crystal  space group  system  method  remark  result  expt.
Se1 Sn4 Te3  -  free-standing 2D crystal, using the Ge4Te3Se cell parameters  PBE  doubtful  vacuum work function 3.50 eV  -
B1 PbS  -  rock-salt (B1) input geometry  r2SCAN+rVV10  -  modulus of rigidity (Hill average) 33.11 GPa; aggregate Young's modulus Y (VRH) 84.06 GPa; elastic tensor component C11 148.8 GPa; elastic tensor component C12 16.74 GPa; elastic tensor component C44 20.05 GPa; Poisson's ratio (Hill) 0.269  shear modulus = 34.3 GPa (treated as isotropic solid), Young's modulus = 84 GPa (cubic, polycrystal, 293 K), C11 = 127 GPa (galena, single crystal, 298 K), C12 = 28.9 GPa (galena, 298 K), C44 = 24.8 GPa (300 K), Poisson's ratio = 0.27 (polycrystal)
vanadium tungsten niobium carbide (V2WNb2C5)  R-3m  +2% equibiaxial strain in (0001)  LDA  -  calculated Eg 0.00 eV  -
In6Ga2Te7S  Amm2  +2% uniaxial strain along [100]  HSE06  -  calculated Eg 0.34 eV  -
C2 Hf3 N2 V1  P3m1  -  PET-OMAD-S (machine-learned potential)  -  wavenumber of the lowest-lying optical phonon at the Brillouin zone centre (negative if imaginary) 57.65 cm-1  -
3C-SiC  F-43m  +2.25% biaxial strain in the (110) plane  GFN1-xTB (tight binding)  -  cell volume per atom 11.7 Å³/atom  unstrained SiC (F-43m): volume = 10.35 Å³/atom (diffraction)
strontium titanium niobium oxide (Sr2TiNbO6)  P4/mmm  uniaxial strain ∥ [001]: +1.6%  MACE-MPA-0 (machine-learned potential)  -  total energy per atom referenced to zero strain 2.632 meV per atom; uniaxial normal stress (compression negative) 3.958 GPa  -
cubic SrSnO3  Pm-3m  -  GW (G0W0@PBE)  -  calculated Eg 2.42 eV  SrSnO3 (Pnma): band gap = 4.1 eV
PbSnGeTe4  -  sheet  PBEsol  doubtful  vacuum work function 5.13 eV  -
scandium aluminum indium nitride (Sc3Al2InN6)  P31m  -  rev-vdW-DF2  -  hole effective mass mh* harmonically averaged over directions 1.309 m₀  -
intermetallic FeRu3PtNi3  P-4m2  -  PET-OMat-S (machine-learned potential)  without LO-TO splitting  highest optical phonon frequency at Γ 243 cm-1  -
C5 Ge1 Si5 Sn1  Pm  -  PBEsol  -  formation energy from the elements 0.23 eV per atom  -
SnGeSe2  P4/mmm  -  PBEsol  doubtful  elastic tensor component C44 21.13 GPa; Poisson's ratio (Hill) 0.246; longitudinal sound velocity vl (polycrystalline) 4.283 km s⁻¹; aggregate shear-wave velocity VS 2.485 km s⁻¹; Debye temperature from elastic constants 284.9 K  -
Ge1 Pt4 Si3  Pmc21  -  PBE  doubtful: the average over energy may be far from the value at the Fermi level itself, and can even change the other way  DOS within ~0.4 eV of EF 0.264 states/eV per atom  -
iron aluminum oxide (Fe3AlO6)  R3  -  PBE  -  cell volume per atom 9.8 Å³/atom  -
intermetallic Co2PdNi  Cmmm  -  PBE  -  total magnetic moment per atom 1.14 μB per atom  -
Pd  -  -  PBEsol  -  DOS within ~0.2 eV of EF 2.136 states/eV per atom; average electron speed at the Fermi level 2.930 10⁵ m/s; modulus of rigidity (Hill average) 52.75 GPa; aggregate Young's modulus Y (VRH) 145.9 GPa; elastic tensor component C11 246.6 GPa; elastic tensor component C12 187.1 GPa  shear modulus = 44 GPa (fcc), Young's modulus = 112 GPa, C11 = 227.1 GPa (cubic, single crystal), C12 = 177.1 GPa (single crystal, 293 K, ultrasonic)
Bi1 Ga1 Ge1 Se4  I-4m2  -  PBE  -  lattice parameter a 5.719 angstrom; unit cell dimension c 10.89 angstrom; density 6.220 g/cm³; average nearest-neighbor distance 2.740 angstrom  -
silver copper iodide (AgCu5I6)  Pm  uniaxial strain ∥ [010]: -0.75%  PBE+D3+SOC  -  calculated Eg (direct) 1.138 eV  -
CoPd  C2/m  +0.5% biaxial strain in the (100) plane  MEAM (force field)  -  total energy per atom referenced to zero strain 1.049 meV per atom; average in-plane normal stress (+ tensile, − compressive) 2.560 GPa  -
copper oxide (CuO2)  Fd-3m  -  r2SCAN  -  DOS within ~0.4 eV of EF 0.629 states/eV per atom; near-EF spin polarization 73.69 %; maximum spin magnetic moment on a single atom 0.348 μ_B  -
magnesium manganese vanadium oxide (Mg2MnV2O8)  C2/c  -  PBE+U  -  formation energy from the elements -2.55 eV per atom  -
LaPbAlNbO6  F-43m  at 5 GPa  r2SCAN  -  DOS within ~0.2 eV of EF 0.518 states/eV per atom  -
TiWCo6  P-6m2  -  PET-OMat-S (machine-learned potential)  -  modulus of rigidity (Hill average) 114.8 GPa; aggregate Young's modulus Y (VRH) 293.2 GPa; elastic tensor component C11 387.6 GPa; elastic tensor component C12 151.8 GPa; elastic tensor component C13 120.3 GPa; elastic tensor component C33 408.5 GPa  -
barium aluminum tin oxide (BaAl2SnO6)  P4/mmm  -  BLYP  -  DOS within ~0.2 eV of EF 0.233 states/eV per atom  -
Ag2 Br1 Cl1  Imma  -  PBE+D3(BJ)  doubtful: it includes the strain energy of another functional's geometry  energy relative to the ordered R-3m structure 2.455 meV per atom  -
ZnTe  P63mc  +0.5% uniaxial strain along [0001]  LDA  -  total energy per atom referenced to zero strain 0.167 meV per atom; uniaxial normal stress (compression negative) 0.386 GPa  -
Si1 Sn1  P63mc  -  HSE06  -  calculated Eg 0.66 eV  -
As3 Ga4 Sb1  Pmm2  -  r2SCAN  -  aggregate shear-wave velocity VS 2.860 km s⁻¹; Debye temperature from elastic constants 326.1 K  -
Ge1 Si3  R3m  -  HSE03  -  calculated Eg (direct) 1.649 eV  -
hafnium zirconium oxide (HfZrO4)  P-4m2  +2.4% equibiaxial strain in (001)  PBE  -  total energy per atom referenced to zero strain 20.96 meV per atom; average in-plane normal stress (+ tensile, − compressive) 12.05 GPa  -
intermetallic Cs3Bi  P63/mmc  -  revPBE  doubtful: it includes the strain energy of another functional's geometry  formation energy from the elements -0.22 eV per atom  -